Simulation summary

Crystal	Space group	System	Method	Remark	Result	experimental value
K₂BiSbO₆	No. 146	-	DFT (PBE)	-	volume 17 Å³/atom	-
ordered Ta₀.₅Nb₀.₅As₀.₅P₀.₅	No. 44	(100) face, 5.0-Å-thick slab	PET-MAD-S 1.6 (machine-learned potential)	-	surface energy σ 2.5 J m⁻²	-
MnP-type nickel germanide	-	(100) face, 8.0-Å-thick slab	SevenNet-l3i5 (machine-learned potential)	-	surface energy σ 1.3 J m⁻²	-
TiVO₄	No. 65	-	MACE-MPA-0 (machine-learned potential)	-	volume 11 Å³/atom	-
Cs₃ZnBr₅	No. 140	aluminum atom occupying a zinc lattice site, 1/4 substitution	DFT (PBEsol)	-	total spin magnetic moment of the cell 1.001 μB; maximum spin magnetic moment on a single atom 0.212 μB	-
vacancy-ordered double perovskite cesium tellurium iodide	-	-	HSE06@PBE	-	calculated largest Eg near the Fermi energy 2.041 eV; calculated E_gap (HOMO-LUMO) 2.041 eV	optical gap = 1.59 eV (UV-vis reflectance)
Co2Ni2GeSi3	Amm2	-	AM05	doubtful: it includes the strain energy of another functional's geometry	mixing energy relative to Ni₄GeSi₃ and Co₄GeSi₃ in the Amm2 structure -28.39 meV per atom	-
BiSbSe₃	No. 160	2D sheet, 3-layer-thick film	optB86b-vdW	-	calculated VBM–CBM gap 0.2 eV	-
zinc silicon nitride	No. 156	with -0.75% equibiaxial strain parallel to (0001) in the ordered crystal's frame	DFT (PBEsol)	-	a-axis lattice constant 3.021 Å; c-axis length 5.228 Å	-
TiMo	No. 221	hafnium atom occupying a titanium lattice site, 1/16 substitution	TPSS	-	density of states within about 0.4 eV of the Fermi energy 1.509 states/eV per atom	-
3R-NbS2	R3m	sheet, 5 layers	rVV10	-	density of states within about 0.2 eV of the Fermi energy 0.983 states/eV per atom	-
aluminum	-	substitutional tin impurity, 1/27 substitution	r2SCAN meta-GGA	-	a-axis lattice constant 4.028 Å; mean distance between the dopant and its 12 nearest neighbours 2.909 Å; per-atom volume change ΔV/V0 2.555 %	-